DFT-PBEsol predicts that Zr2TaNb3N2 in Imma has a density of electronic states g(E) within roughly 0.4 eV on either side of the Fermi level of 0.709 states/eV per atom, a shear modulus (VRH average) of 73.17 GPa, a Young's modulus (Voigt–Reuss–Hill average) of 196.6 GPa, a maximum zone-centre vibrational frequency of the computational cell of 564.1 1/cm, a mixing enthalpy with respect to P4/nmm ZrNb2N and P4/nmm ZrTa2N of -0.603 meV atom⁻¹ and a Voigt-Reuss-Hill Poisson ratio ν_VRH of 0.344.
PET-MAD-S 1.6 (machine-learned potential) predicts that a neutral F monovacancy in TcLiF6 in No. 225 (32-atom cell, from the pure elements) has a defect formation enthalpy ΔHf of 3.78 eV.
DFT-HSE06 predicts that O substituting for N (site 2 of 2) in Sc5ZrN6 in C2/m (1 in 18) has a substitution energy of -2.14 eV.
DFT-HSE06 gives Sr2Cu2BiSb in C2/m a computed bandgap energy of 0.40 eV.
r²SCAN+D3(BJ) gives a neutral Sn monovacancy in SnCdRb2 in No. 63 (32-atom cell) (remark: doubtful: the moment doesn't fit the electron count, so bands are partly filled on this k-mesh) a total magnetic moment per cell of 0.754 μ_B and a maximum spin magnetic moment on a single atom of 0.042 μ_B.
DFT-r2SCAN predicts that Ga2SbS4(100) in No. 87 (10.8 Å film) has a mean nearest-neighbour distance of 2.327 Å, a film thickness (nucleus to nucleus) of 9.703 Å and a shortest interatomic distance of 2.242 Å.
DFT-HSE06 gives a neutral O vacancy (site 3 of 4) in Ba2YB2O6Cl in P21/m (48-atom cell, from the pure elements) (remark: doubtful: it includes the strain energy of another functional's geometry) a defect formation enthalpy ΔHf of 6.52 eV.
OFR2 gives a neutral Nb vacancy in half-Heusler NbIrGe in F-43m (24-atom cell) a computed HOMO-LUMO gap of 0.000 eV.
HSEsol predicts that the (010) surface plane of lanthanum niobate (LaNbO4) in No. 36 (14.6 Å film) has a VBM depth below vacuum of 7.22 eV.
PBEsol+DMFT predicts that VCrTlI6(11-20) in No. 149 (3.5 Å film) has a long-time d-shell moment in the paramagnet (maximum over sites) of 4.082 μ_B and a largest instantaneous d-shell magnetic moment of 4.154 μ_B.
MS-B86bl predicts that Sc3P2(010) in No. 62 (7.5 Å film) has a WF of 3.27 eV.
r²SCAN+D3(BJ) predicts that the (10-10) surface plane of strontium zinc oxide (SrZnO2) in No. 152 (6.5 Å film) has a VBM depth below vacuum of 4.40 eV.
DD-PBE0 predicts that a neutral C monovacancy in high-pressure hexagonal lithium carbonate (36-atom cell) has a computed largest Eg near the Fermi energy of 7.355 eV and a computed HOMO-LUMO gap of 7.355 eV. Experiment gives undoped Li2CO3 (C2/c) an optical gap of 7.5 eV (roughly, between 7.1 and 7.6 eV by the onset's assumed shape, at 295 K, by reflection electron energy loss spectroscopy).
DFT-PBEsol predicts that a neutral C interstitial in Cu8Pt in No. 139 (27-atom cell) has a density of electronic states g(E) within roughly 0.4 eV on either side of the Fermi level of 0.313 states/eV per atom.
DFT-HSE06 gives the (10-10) surface of YAuSi in P-62m (12.0 Å film) a computed bandgap energy of 0.00 eV.
PET-OMAD-S (machine-learned potential) predicts that neutral interstitial Cd in ordered Rb0.5K0.5CdAs in No. 99 (24-atom cell, from the pure elements) has a defect formation enthalpy ΔHf of 2.01 eV.